Calculated properties

Experiment gives NiGe (Pnma) a = 5.381, b = 3.428, c = 5.811 Å (diffraction, on the paper's own axes). According to PBE, MnP-type NiGe (+0.75% (001) biaxial strain) has a lattice constant a of 5.439 Å, a lattice constant b of 3.510 Å, a lattice constant c of 5.797 Å, a density of 7.882 g/cm³, a mean distance to the nearest neighbour of 2.360 Å and a shortest distance from Ni to its first shell of neighbours of 2.360 Å.

Experiment gives unstrained SnO2 (P42/mnm) a = 4.737, c = 3.186 Å (powder, Guinier X-ray diffraction). Experiment gives unstrained SnO2 (tetragonal, P42/mnm) a density of 7 g/cm³. At the PBEsol level, tetragonal rutile SnO2 (+1.6% (001) biaxial strain) shows a lattice constant a of 4.849 Å, a lattice constant c of 3.182 Å, a density of 6.688 g/cm³, a mean distance to the nearest neighbour of 2.073 Å, a shortest distance from Sn to its first shell of neighbours of 2.073 Å and a longest distance from Sn to its first shell of neighbours of 2.101 Å.